DFT results

1. SrPdIn2 in Cmcm, (010) surface: DFT (r2SCAN) work function 2.62 eV
2. ordered GaTe0.5Se0.5 in #187: r2SCAN+rVV10 bulk modulus B 29 GPa
3. Ag2BeSiO4 in #29: DFT (r2SCAN) ΔHf -1.92 eV per atom
4. In4Se3 in #58: hybrid DFT (HSE06) calculated E_gap 0.60 eV; vs observed: band gap 0.64 eV (orthorhombic, direct)
5. cation-ordered wurtzite Zn3WN4: HSEsol calculated E_gap 3.90 eV; vs observed: band gap 4.0 eV (powder, diffuse reflectance)
6. ordered Zr0.5Ti0.5C in #166, dilute H dopant: DFT (r2SCAN) heat of solution of hydrogen on the carbon sublattice -1.34 eV, solution energy of H on the C site at saturation -0.44 eV, H_C defect relaxation volume ΔV_rel 1.2 Å3
7. monoclinic GeP in C2/m, interstitial Al: a hydrogen-like model (on r2SCAN+rVV10's band mass) (remark: a hydrogen-like estimate) donor ionization energy 0.04 eV, depth ΔE of the deepest defect level from the closer of Ec and Ev 0.04 eV
8. Zr2NiGe2 in #12, (010)-oriented surface, slab: large: RPBE RPBE-calculated hydrogen adsorption energy ΔE_H* -0.989 eV